With DFT (r2SCAN), we obtain for intermetallic AgCu2Al4 (space group R-3m, No. 166) (pressurized to 8 GPa) a lattice parameter a of 2.727 Å, a c lattice constant of 45.20 Å, a ρ of 5.867 g/cm^3, a mean nearest-neighbor separation of 2.595 Å, a shortest center-to-vertex distance in the Ag coordination polyhedron of 2.690 Å and a distance from silver to the furthest atom in its first coordination sphere of 2.727 Å.
Calculations on intermetallic Mg3VNi4 (space group R-3m, No. 166) with DFT (r2SCAN) yield a lattice parameter a of 4.210 Å, a c lattice constant of 20.56 Å, a ρ of 5.661 g/cm^3, a mean nearest-neighbor separation of 2.471 Å, a shortest center-to-vertex distance in the Ni coordination polyhedron of 2.399 Å and a distance from nickel to the furthest atom in its first coordination sphere of 2.952 Å.
With HSE06+D3, we obtain for C4H6N2Te2Si (space group Pmmn, No. 59) (pressurized to 1 GPa) a lattice parameter a of 7.817 Å, a lattice parameter b of 11.20 Å, a c lattice constant of 5.268 Å, a ρ of 2.631 g/cm^3, a mean nearest-neighbor separation of 1.270 Å and a mean bond length between the Si site and its 4 nearest neighbours of 1.790 Å.
With DFT (r2SCAN), we obtain for KCdCO3F (space group P-6m2) (at 1.5 GPa) a lattice parameter a of 5.019 Å, a c lattice constant of 4.405 Å, a ρ of 3.984 g/cm^3, a mean nearest-neighbor separation of 1.754 Å, a shortest center-to-vertex distance in the F coordination polyhedron of 2.203 Å and a distance from fluorine to the furthest atom in its first coordination sphere of 2.203 Å. When KCdCO3F (P-6m2) at ambient pressure is measured, a = 5.132, c = 4.432 Å (293 K, diffraction).
Calculations on C12H12CrO6 (space group R3, No. 146) (pressurized to 1.5 GPa) with r2SCAN+D3(BJ) yield a lattice parameter a of 12.01 Å, a c lattice constant of 6.597 Å, a ρ of 1.839 g/cm^3, a mean nearest-neighbor separation of 1.135 Å, a shortest center-to-vertex distance in the H coordination polyhedron of 0.988 Å and a distance from hydrogen to the furthest atom in its first coordination sphere of 1.092 Å. In experiments on C12H12CrO6 (R3) at ambient pressure, a = 12.698, c = 6.858 Å (293 K, diffraction).
With DFT (r2SCAN), we obtain for scandium indium gallium nitride (Sc2In3Ga2N7) (space group I4mm, No. 107) (pressurized to 2 GPa) a lattice parameter a of 3.191 Å, a c lattice constant of 31.39 Å, a ρ of 6.983 g/cm^3, a mean nearest-neighbor separation of 2.183 Å, a shortest center-to-vertex distance in the Sc coordination polyhedron of 2.111 Å and a distance from scandium to the furthest atom in its first coordination sphere of 2.335 Å.
Calculations on Ti3SiB (space group Cmcm, No. 63) with DFT (r2SCAN) yield a lattice parameter a of 3.342 Å, a lattice parameter b of 10.06 Å, a c lattice constant of 8.427 Å, a ρ of 4.277 g/cm^3, a mean nearest-neighbor separation of 2.276 Å and a shortest center-to-vertex distance in the B coordination polyhedron of 2.176 Å.
With r2SCAN+D3(BJ), we obtain for hafnium zirconium titanium telluride (HfZrTiTe6) (space group Cm, No. 8) (+1% uniaxial strain parallel to [010]) a lattice parameter a of 14.96 Å, a lattice parameter b of 3.946 Å, a c lattice constant of 9.514 Å, a ρ of 6.729 g/cm^3, a mean nearest-neighbor separation of 2.828 Å and a shortest center-to-vertex distance in the Zr coordination polyhedron of 2.866 Å.
With hybrid DFT (HSE06), we obtain for Sn2HgCdAg4S4Se4 (space group P1, No. 1) a lattice parameter a of 7.382 Å, a lattice parameter b of 7.414 Å, a c lattice constant of 8.322 Å, a ρ of 5.591 g/cm^3, a mean nearest-neighbor separation of 2.505 Å and a shortest center-to-vertex distance in the Sn coordination polyhedron of 2.420 Å.
Calculations on silver chromium fluoride (AgCrF5) (space group Immm, No. 71) (↑↓↑↓ spin stacking of (001) planes) with DFT-PBEsol yield a lattice parameter a of 3.790 Å, a lattice parameter b of 6.543 Å, a c lattice constant of 8.158 Å, a ρ of 4.184 g/cm^3 and a mean nearest-neighbor separation of 1.893 Å.
With DFT (r2SCAN), we obtain for SnSi5C6 (space group R3, No. 146) a lattice parameter a of 5.466 Å, a c lattice constant of 15.53 Å, a ρ of 4.105 g/cm^3, a mean nearest-neighbor separation of 1.904 Å, a shortest center-to-vertex distance in the Si coordination polyhedron of 1.860 Å and a distance from silicon to the furthest atom in its first coordination sphere of 1.969 Å.
Calculations on iron monoboride (space group Cmcm, No. 63) (+1.5% uniaxial strain parallel to [010]) with DFT-PBEsol (remark: doubtful) yield a lattice parameter a of 2.831 Å. Experiment gives FeB (Cmcm) a = 2.951, b = 7.564, c = 2.953 Å (powder, X-ray diffraction, on the paper's own axes).